According to OFR2, P substituting for Zn in zinc-blende ZnSe in F-43m (1 in 16) has a computed largest eigenvalue gap in the neighborhood of the Fermi level of 1.245 eV and a computed energy separation between the highest filled and lowest empty states of 0.000 eV. Experiment gives undoped ZnSe (cubic, F-43m) a band gap of 2.67 eV (300 K).

At the r²SCAN level, Cd at the Au position in K3Au3As2 in R-3m (1/12 substitution) shows a computed largest eigenvalue gap in the neighborhood of the Fermi level of 1.188 eV and a computed energy separation between the highest filled and lowest empty states of 0.000 eV.

According to r²SCAN, In substituting for Cd (site 1 of 5) in Cd5ZnS6 in Pm (1 in 20) has a computed largest eigenvalue gap in the neighborhood of the Fermi level of 1.462 eV and a computed energy separation between the highest filled and lowest empty states of 0.000 eV.

At the r²SCAN level, N at the O position (site 2 of 3) in KLaTi2O6 in Imm2 (1/24 substitution) shows a computed largest eigenvalue gap in the neighborhood of the Fermi level of 1.269 eV and a computed energy separation between the highest filled and lowest empty states of 1.269 eV.

According to HSE, geikielite (MgTiO3) has a computed largest eigenvalue gap in the neighborhood of the Fermi level of 5.298 eV and a computed energy separation between the highest filled and lowest empty states of 5.298 eV. In experiments on it, the band gap is 3.7 eV (geikielite).

According to HSE, Mg at the Ag position in Ag2GeS3 in Cm (1/12 substitution) (remark: doubtful: a missing or small moment may come from starting with too little spin, or none) has a computed largest eigenvalue gap in the neighborhood of the Fermi level of 1.116 eV and a computed energy separation between the highest filled and lowest empty states of 0.000 eV. When undoped Ag2GeS3 (Cmc21) is measured, the band gap is 1.98 eV (optical absorption edge).

At the DD-r2SCANH level, B at the C position (site 1 of 3) in Ag2CO3 in P-6 (1/6 substitution) (remark: doubtful) shows a computed largest eigenvalue gap in the neighborhood of the Fermi level of 1.539 eV and a total spin magnetic moment of the cell of 1 μ_B. In the lab, undoped Ag2CO3 (monoclinic, P21/m) shows a band gap of 2.5 eV.

At the r2SCAN+rVV10 level, Te at the Ge position in monoclinic In2Ge2O7 (1/6 substitution) shows a computed largest eigenvalue gap in the neighborhood of the Fermi level of 1.980 eV and a computed energy separation between the highest filled and lowest empty states of 1.980 eV. When undoped In2Ge2O7 (C2/m) is measured, the band gap is 4.43 eV.